Calculations on LiNi2O4 in P2/m with r²SCAN yield a density ρ of 4.74 g/cm³, an E_compound − E_competing phases of 45 meV atom⁻¹ and an energy of cohesion of 4.48 eV atom⁻¹. Calculations on Nb3Pd8In7 in P4/mmm with r²SCAN yield a magnetic moment per atom of 0.0 Bohr magnetons per atom. Calculations on cubic strontium stannate in Pm-3m, no. 221 with DD-r2SCANH with spin-orbit coupling yield a theoretical VBM–CBM gap of 4.5 eV. In experiments on SrSnO3 (Pnma), the band gap is 4.16 eV. With r²SCAN, we obtain for LaScGeH in I4/mmm, no. 139 a magnetic moment per atom of 0.0 Bohr magnetons per atom. Calculations on KCuBeSiSe4 in Ama2, no. 40 with r2SCAN+rVV10 yield an average volume per atom of 24 Å3/atom. Calculations on La2In in Cmmm, no. 65 with r²SCAN yield an E_f of -0.4 eV atom⁻¹. With r²SCAN, we obtain for LaZnPb in P6_3/mmc, no. 194 an rms group velocity of electrons at the Fermi energy of 3.44 10⁵ m/s and a ratio of the second-smallest to the smallest plasma frequency of 1.4. With r²SCAN, we obtain for KNO in C2/c a density ρ of 2.42 g/cm³, an E_compound − E_competing phases of 10 meV atom⁻¹ and an energy of cohesion of 3.68 eV atom⁻¹. Calculations on Ba3TaCuAs4 in Pmc2_1, no. 26 with HSE yield a theoretical smallest direct gap of 1.64 eV, a density ρ of 5.68 g/cm³ and an E_compound − E_competing phases of 30 meV atom⁻¹. Calculations on zinc blende ZnS with a calculation of effective masses (r2SCAN on HSE06's structure, without spin-orbit coupling) yield a hole effective mass in the lightest direction of 0.78 m_0, a hole effective mass in the heaviest direction of 0.78 m_0, a splitting between the top two valence bands at the VBM of 0.00 eV, a closest approach in energy of the next band to the lowest conduction band in the vicinity of the CBM of 4.11 eV and a minimum splitting between the top two valence bands near the VBM of 0.00 eV. When it is measured, the hole mass is 0.59 m_e (zincblende, 300 K). With r²SCAN, we obtain for zinc molybdate in P2/c, no. 13 a clamped-ion dielectric permittivity ε(∞) of 5.46, a lowest optical phonon frequency ω_opt(Γ) of 91 1/cm and a maximum zone-center phonon frequency with LO-TO splitting of 899 1/cm. Calculations on Bi2CdGeO6 in Cc with HSE yield a theoretical smallest direct gap of 4.10 eV, a density ρ of 7.50 g/cm³ and an E_compound − E_competing phases of 40 meV atom⁻¹. Calculations on RbRhAs in P4/nmm, no. 129 with r²SCAN yield a ρ_ph(300 K) along the best-conducting direction (r2SCAN) of 22.27 μΩ-cm. Calculations on K3Au3Sb2 in R-3m, no. 166 with G₀W₀@r2SCAN (with r2SCAN's spin-orbit coupling added) yield a theoretical G0W0+SOC direct band gap of 1.28 eV and a lowest direct bandgap relative to the fundamental bandgap (one-shot GW with spin-orbit interaction) of 0.00 eV. Calculations on RbPbBO3 in P3, no. 143 with r²SCAN yield a magnetic moment per atom of 0.0 Bohr magnetons per atom. Calculations on InSbSe2 in R3m, no. 160 with r²SCAN yield a clamped-ion dielectric permittivity ε(∞) of 19.66, a lowest optic-mode frequency ω_opt,min of 48 1/cm, a maximum zone-center phonon frequency with LO-TO splitting of 189 1/cm, a maximum refractive index n over all polarization directions of 4.52 and a ⟨Z*⟩(Sb) of 5.77 e. With the Bethe-Salpeter equation for an X-ray absorption spectrum (on r2SCAN's bands), we obtain for (NF4)(BrF4) in I-4, no. 82 a BSE absorption cross-section at the first N K-edge peak of 30.517 Mb. With r2SCAN+rVV10 with independent particles and HSE06's gap, at long wavelengths, we obtain for Ca2BCF3 in Pcca, no. 54 a long-wavelength birefringence in the independent-particle approximation of 0.658 and a static refractive index in the independent-particle approximation of 2.19. Calculations on silver tetrachloroaluminate in I-4, no. 82 with r2SCAN+rVV10 yield a density ρ of 2.88 g/cm³, an E_compound − E_competing phases of 11 meV atom⁻¹ and an energy of cohesion of 3.48 eV atom⁻¹. With r2SCAN+U, we obtain for LiInMo3O8 in P3m1 an incompressibility of 191 GPa. Calculations on cubic perovskite barium zirconate with r2SCAN+rVV10 yield a density ρ of 6.23 g/cm³, an E_compound − E_competing phases of -54 meV atom⁻¹ and an energy of cohesion of 7.02 eV atom⁻¹. As measured, it has a density of 6.26 g/cm³ (cubic, theoretical (X-ray) density). Calculations on RbNaSO3 in P-3m1, no. 164 with r2SCAN+rVV10 yield a magnetic moment per atom of 0.0 Bohr magnetons per atom. Calculations on Sc2GeI2 in R-3m with AMSET (r2SCAN's bands fitted to HSE06's, with spin-orbit coupling) yield a thermoelectric power from AMSET for 10¹⁹ holes/cm³ at room temperature of 236 uV/K, an inverse hole lifetime due to polar phonons in the impurity-free crystal at room temperature of 29.3 per ps and a POP share of the total hole scattering rate at room temperature (pure crystal) of 82 %. Calculations on Na2Nb2TeS3 in R3m with HSE yield a theoretical VBM–CBM gap of 0.8 eV. Calculations on Mg6Ga2Ge in P-62m, no. 189 with r²SCAN yield a magnetic moment per atom of 0.0 Bohr magnetons per atom. With r2SCAN+rVV10, we obtain for tetragonal Na2ZnSnS4 an E_f of -1.0 eV atom⁻¹. With r²SCAN, we obtain for SmBiNb2O8 in C2, no. 5 an average volume per atom of 13 Å3/atom. Calculations on BaScInBr6 in P21 with r2SCAN+rVV10 yield a density ρ of 4.45 g/cm³, an E_compound − E_competing phases of 0 meV atom⁻¹ and an energy of cohesion of 3.88 eV atom⁻¹. Calculations on BaPb2F6 in I4/mmm, no. 139 with r²SCAN yield an E_f of -3.1 eV atom⁻¹. Calculations on LiMgGa in Pnma, no. 62 with r²SCAN yield a magnetic moment per atom of 0.0 Bohr magnetons per atom. With r²SCAN, we obtain for AgZn2InS4 in I-42m a static dielectric constant ε_0 of 9. With r²SCAN, we obtain for ScB12 in Fm-3m an average volume per atom of 8 Å3/atom. Experiment gives ScB12 (Fm-3m) a volume of 7.80 Å³/atom (diffraction).